formula, symmetry, method, crystallographic density Dx [g/cm^3], mean nearest-neighbour distance [angstrom], lattice parameter a [angstrom], mean interatomic distance between nitrogen and its 6 nearest neighbouring atoms [angstrom], measured
rock-salt ZrN, Fm-3m, GGA-PBEsol, 7.410, 2.276, 4.552, 2.276, "density = 7290 kg/m³ (theoretical, fully dense), a = 4.575 Å"